Q: What does r2SCAN meta-GGA give for a (11-20)-oriented surface of Be2LiNaP2 (space group P-3m1) (d_slab = 5.5 Å)?
A: The calculated band gap is 1.68 eV.

Q: What does DFT-LDA give for the (0001) surface of Ta4Nb3 (space group R-3m) (13.2 Å film)?
A: The D(E) averaged from about 0.2 eV below to about 0.2 eV above E_F is 1.216 states/eV per atom.

Q: What does optPBE-vdW give for potassium incorporated on the cesium sublattice (KCs) in Cl6CsTc (space group R-3m) (substituted fraction x = 1/4) (remark: doubtful: the average over energy may be far from the value at the Fermi level itself, and can even change the other way)?
A: The D(E) averaged from about 0.4 eV below to about 0.4 eV above E_F is 0.900 states/eV per atom.

Task: estimate the HSEsol result for As2BaNa4 (space group R-3m).
Answer: calculated minimum vertical band gap 1.150 eV and directionally averaged hole effective mass (harmonic mean) 0.600 m₀

Q: What does r2SCAN meta-GGA give for a neutral niobium vacancy defect (VNb) in Bi3NbO7 (space group C2221) (44-atom supercell)?
A: The mean radial shift ⟨Δr⟩ of the defect's first neighbours (negative if inward) is 0.453 Å and the largest host-atom relaxation distance is 0.743 Å.

Task: estimate the vdW-DF-cx result for ordered Sc2Te0.5Se0.5 (space group Cmcm) (remark: doubtful: it includes the strain energy of another functional's geometry).
Answer: ΔH_mix relative to Sc2Te (I4/mmm) and Sc2Se (I4/mmm) 25.74 meV/atom

Task: estimate the HSE06 hybrid DFT result for a (110) surface slab of Co4Cu (around 12 Å thick, {210} surface in the parent cubic setting, substitutional Ru on the outermost Co sites).
Answer: D(E) averaged from about 0.2 eV below to about 0.2 eV above E_F 0.278 states/eV per atom, DOS spin polarization near E_F -25.63 % and largest local spin magnetic moment μ_spin 2.190 μB

Q: What does DFT-LDA give for selenium incorporated on the phosphorus sublattice (SeP) in N2PSbTi4 (space group P-6m2) (substituted fraction x = 1/4) (remark: doubtful: it includes the strain energy of another functional's geometry)?
A: The energy of substitution is -0.05 eV.

Q: What does HSE06+D3 give for HfTiS4 (space group C2/m)?
A: The calculated band gap is 1.14 eV.

Q: What does rMS-RPBEl give for a (110)-oriented surface of AuCa2Ga (space group Fm-3m) (d_slab = 10.2 Å)?
A: The electron work function is 2.94 eV.

Q: What does vdW-DF2 give for a (100)-oriented surface of Cu13Ni2 (space group P-1) (d_slab = 8.1 Å)?
A: The D(E) averaged from about 0.2 eV below to about 0.2 eV above E_F is 0.429 states/eV per atom.

Task: estimate the MACE-MPA-0 (machine-learned potential) result for a neutral Sc-on-Y antisite (site 2 of 2) in Y3Sc2AlN6 (space group C2/m) (36-atom cell, from the pure elements).
Answer: energy of formation -0.58 eV

Q: What does PET-OMAD-S (machine-learned potential) give for ordered Ta1.5Nb1.5Pt (space group R32)?
A: The formation energy from the elements is -0.44 eV atom⁻¹.

Q: What does optB88-vdW give for a (100)-oriented surface of Fe2Ge2Y (space group I4/mmm) (d_slab = 7.9 Å) (remark: doubtful: it includes the strain energy of another functional's geometry)?
A: The surface energy γ is 1.76 J m-2.

Q: What does r2SCAN+D3(BJ) give for a 2D sheet of Se2V (space group Cmce) (4-layer-thick film)?
A: The net magnetic moment μ is 0.33 Bohr magnetons per atom.

Q: What does PET-OMat-S+D3(BJ) (machine-learned potential) give for Al2As5B2Ga (space group R3m)?
A: The C44 is 41.43 GPa, the ν_H is 0.266, the empirically predicted hardness H_V is 7.293 GPa, the v_L (polycrystal) is 5.785 km s⁻¹, the polycrystalline transverse sound velocity is 3.265 km s⁻¹ and the θ_D^el is 404.8 K.

Task: estimate the MACE-MPA-0 (machine-learned potential) result for O6TiY3 (space group R3).
Answer: polycrystalline shear modulus in the Voigt-Reuss-Hill approximation 55.49 GPa, VRH Young's modulus 146.9 GPa, maximum phonon frequency at Γ (simulation cell) 505.7 cm^-1, ΔH_mix relative to Ti2O3 (R-3c) and Y2O3 (R-3c) 51.25 meV/atom, ν_H 0.324 and v_L (polycrystal) 6.530 km s⁻¹

As measured, La2O3 (P-3m1) has a Debye temperature of 433 K.
Task: estimate the DFT (PBEsol) result for La2O3 (space group R-3c).
Answer: C44 39.34 GPa, ν_H 0.327, v_L (polycrystal) 5.078 km s⁻¹, polycrystalline transverse sound velocity 2.574 km s⁻¹ and θ_D^el 332.8 K

Q: What does OFR2 give for tungsten incorporated on the silicon sublattice (WSi) in Bi2O9Si3 (space group P63/m) (substituted fraction x = 1/6)?
A: The calculated maximum gap around the Fermi energy is 2.768 eV and the calculated HOMO-LUMO energy gap ΔE_HL is 0.855 eV.

Task: estimate the GAM result for B4Nb3V (space group Pc).
Answer: D(E) averaged from about 0.4 eV below to about 0.4 eV above E_F 0.304 states/eV per atom

Q: What does HSE06 hybrid DFT give for MoPt2S12Sn2W (space group C2)?
A: The calculated band gap is 0.44 eV.

Q: What does HSE06 hybrid DFT give for a (100)-oriented surface of EuGeLi2S4 (space group I-42m) (d_slab = 13.0 Å)?
A: The electron affinity (EA) is 4.04 eV.

Q: What does HSE06 hybrid DFT give for chromium incorporated on the yttrium sublattice (CrY) in AlB2-type B2Y (space group P6/mmm) (substituted fraction x = 1/8)?
A: The D(E) averaged from about 0.4 eV below to about 0.4 eV above E_F is 0.199 states/eV per atom, the DOS spin polarization near E_F is -15.53 %, the net magnetic moment of the simulation cell (spin only) is 1.645 μB and the largest local spin magnetic moment μ_spin is 3.060 μB.

Task: estimate the DFT-LDA result for a (10-10) surface slab of Ir3Mg2Sb (roughly 8 angstroms thick, using the ordered phase's crystallographic axes, outermost magnesium atoms replaced by zinc).
Answer: D(E) averaged from about 0.2 eV below to about 0.2 eV above E_F 0.635 states/eV per atom

Q: What does PET-OMat-S (machine-learned potential) give for Ba4S12SnTe3 (space group Pm) (remark: doubtful: the cell and its end members may not have kept one structure)?
A: The ΔH_mix relative to BaTeS3 (Pnma) and BaSnS3 (Pnma) is 27.44 meV/atom.

In the lab, In0.5Ga0.5N (alloy, wurtzite, P63mc) shows a band gap of 1.75 eV (film, 295 K, optical absorption).
Task: estimate the r2SCAN+SOC result for a (100)-oriented surface of ordered In0.5Ga0.5N (space group Pmc21) (d_slab = 8.3 Å).
Answer: calculated minimum vertical band gap 0.958 eV

Task: estimate the HSE06 hybrid DFT result for a (10-10)-oriented surface of CsMo2O8V (space group P-3m1) (d_slab = 14.7 Å).
Answer: largest local spin magnetic moment μ_spin 1.586 μB

Q: What does DFT (PBEsol) give for a (101)-oriented surface of Al2Se4Zn (space group I-42m) (d_slab = 9.7 Å)?
A: The electron affinity (EA) is 4.02 eV.

Q: What does r2SCAN meta-GGA give for a neutral gallium self-interstitial (Ga_i) in Al4As7GaIn2 (space group R3m) (42-atom cell, μ_i = μ_i(pure element)) (remark: doubtful)?
A: The energy of formation is 3.15 eV.

Q: What does HSE06 hybrid DFT give for gallium incorporated on the lead sublattice (GaPb) (site 2 of 2) in IrLiO6Pb2 (space group R3) (substituted fraction x = 1/8)?
A: The energy of substitution is -1.45 eV.

Q: What does DFT (PBEsol) give for HgMgPb2Se4 (space group I-42m)?
A: The electron effective mass m* is 0.32 m₀.

Task: estimate the DFT (PBEsol) result for a (10-10)-oriented surface of AgSnY (space group P63mc) (d_slab = 16.2 Å).
Answer: surface energy γ 1.45 J m-2